a study of an altermagnet's splitting in HSE06 (with r2SCAN+U+rVV10's k-mesh correction) predicts that MnBr2 (Pbcn) has a mean AM spin splitting at the HSE06 level of 0.047 eV.

r2SCAN+rVV10 predicts that CdCl2-type NiI2 (R-3m) has a largest atomic magnetic moment of 1.40 μ_B, a J_s of 0.00 T and an energy of the lowest non-ferromagnetic order relative to the ferromagnetic state of -11 meV per magnetic atom. Measurements on it find an ordered moment of 1.6 μB (for Ni, 4.2 K, neutron diffraction).

r²SCAN predicts that KNbO3 (Pm-3m) has a net magnetization of 0.0 μ_B/atom.

vdW-DF-cx predicts that CaSnS2 (I4_1/amd) has a net magnetization of 0.0 μ_B/atom.

r2SCAN+rVV10 predicts that Cs2PdBr5 (I4/mmm) has a mean atomic volume of 37 A^3/atom.

PBE predicts that RbAgSe (P6_3/mmc) has a mean atomic volume of 31 A^3/atom.

r²SCAN gives Ca7Ge (Fm-3m) a net magnetization of 0.0 μ_B/atom.

r²SCAN gives Mn5Pt2Ga (I4/mmm) a net magnetization of 0.0 μ_B/atom.